DFT results

SCAN run on ordered Sr0.5Ca0.5ZrO3 (Fm-3m) finished: E_form = -3.56 eV atom⁻¹
GGA-PBE run on Mg3Zn4S2Se5 (R3m) finished: cell volume per atom = 23.9 A^3/atom
PET-OMAD-S (machine-learned potential) run on orthorhombic tridymite (silica) (C222_1), -2% biaxial strain in the (001) plane finished: cell volume per atom = 14.7 A^3/atom [observed: unstrained SiO2 (C2221): volume 15.08 Å³/atom (diffraction)]
HSE06@PBE run on Ga3Al3Sb4As2 (Pmm2) finished: theoretical smallest direct gap = 0.941 eV
GGA-PBEsol run on PbCaTiSnO6 (F-43m) finished: E_form = -2.27 eV atom⁻¹
LDA run on Al2AsP (P-4m2), -3% uniaxial strain along [001] finished: mean transverse strain ε_trans = 1.047 %
MACE-MPA-0 (machine-learned potential) run on Ba2SrTi3O9 (barium strontium titanium oxide) (Pmm2) finished: E_form = -3.25 eV atom⁻¹
PET-OMat-S (machine-learned potential) run on ZrHf2Nb2N5 (zirconium hafnium niobium nitride) (Imm2) finished: cell volume per atom = 11.5 A^3/atom
HSE06@PBE run on BiSbS3, 2D form finished: theoretical band gap = 1.40 eV
GGA-PBEsol run on antiperovskite Ti3AlN finished: cell volume per atom = 13.6 A^3/atom
MACE-MPA-0 (machine-learned potential) run on CuSnO2 (copper tin oxide), 2D form finished: mean 2D Young's modulus = 46.63 N/m
PET-OMat-S (machine-learned potential) run on MnPtCo6 intermetallic (P4/mmm), +3.38% shear strain between [001] and [100] (remark: not the ground state) finished: E_strained − E_unstrained = 4.960 meV/atom, shear stress σ_s = 3.987 GPa
PBE+U run on Ca3GdRh20Sb6 (calcium gadolinium rhodium antimonide) (R3m) finished: lattice constant a = 5.313 Å, unit-cell edge length c = 64.94 Å
GGA-PBE run on ordered Ta1.5Nb0.5O5 (Pm) finished: harmonic mean of the directional hole effective masses = 2.075 m_e
GGA-PBE run on TiCoAl intermetallic (P3m1) finished: cell volume per atom = 14.4 A^3/atom
SCAN run on bismuth sulfide, 2D form finished: VBM depth below vacuum = 6.15 eV